Computed values

[Tersoff (force field)] 3C-carborundum: volume per atom = 10.4 Å³ per atom [experimental value: volume 10.35 Å³/atom (diffraction)]
[PBE] ZrHf₃N₄ (No. 221): volume per atom = 11.9 Å³ per atom
[vdW-DF-cx] fluorite-type strontium difluoride, +0.75% equibiaxial strain in (110): volume per atom = 16.2 Å³ per atom [experimental value: unstrained SrF2 (Fm-3m): volume 16.26 Å³/atom (diffraction)]
[GFN1-xTB (tight binding)] wurtzite CuCl (P63mc): volume per atom = 20.9 Å³ per atom [experimental value: volume 21.25 Å³/atom (diffraction)]